Compound	Space group	Functional	Remark	Computed band gap Eg [eV]	measured
C2H4O2Se2	P21	r²SCAN+D3	-	2.63	-
Fe3InSnS2	R-3m	r2SCAN	-	0.00	-
LuAgCu4S4	P2/c	HSE06	-	2.00	-
elpasolite Rb2NaYF6	-	DD-r²SCANH with spin-orbit coupling	-	12.53	-
Nd2O3	P-3m1	r²SCAN+rVV10	4f levels left out	4.21	band gap 4.4 eV (optical measurement)
NaTcO(PO4)	C2/c	HSE06	-	2.59	-
TlAgTe	P4/nmm	HSE06	-	0.95	-
CsAcO2	R-3m	HSE06	-	3.74	-